DFT results

When TaSi2 (I4/mmm) is calculated with SevenNet-l3i5 (machine-learned potential) (remark: without LO-TO splitting), the highest optical phonon frequency at Γ is 432 cm⁻¹.
We ran MACE-MPA-0+D3(BJ) (machine-learned potential) on Sr2HfZrO6 (I4/m) (remark: without LO-TO splitting) and found that its highest optical phonon frequency at Γ is 793 cm⁻¹.
When LaF3 (Pm-3m) is calculated with GGA-PBE (remark: without LO-TO splitting), the highest optical phonon frequency at Γ is 323 cm⁻¹.
We ran GGA-PBE on Cu3Au-type ScPt3 (in the unit cell of TiPt3) (remark: without LO-TO splitting) and found that its highest optical phonon frequency at Γ is 245 cm⁻¹.
When ScInN2 (P-3m1) (ε_[0001] = -1.2%, uniaxial) is calculated with GGA-PBE (remark: without LO-TO splitting), the highest optical phonon frequency at Γ is 610 cm⁻¹.
We ran GGA-PBE on 6H-SiC (P6_3mc) (+0.5% (0001) biaxial strain) (remark: without LO-TO splitting) and found that its highest optical phonon frequency at Γ is 914 cm⁻¹. In the lab, unstrained SiC (3C (zinc blende), F-43m) shows a highest zone-centre phonon of 797.5 cm⁻¹ (292 K, FTIR reflectance).
We ran CHGNet 0.3.0 (machine-learned potential) on Cs2SiF6 (Fm-3m) (under 2.5 GPa pressure) (remark: without LO-TO splitting) and found that its highest optical phonon frequency at Γ is 655 cm⁻¹. As measured, Cs2SiF6 (Fm-3m) at ambient pressure has a highest zone-centre phonon of 723 cm⁻¹ (powder, infrared absorption in Nujol mull).
When KMgH3 (Pm-3m) (-0.75% biaxial strain in the (001) plane) is calculated with GGA-PBEsol (remark: without LO-TO splitting), the highest optical phonon frequency at Γ is 1259 cm⁻¹.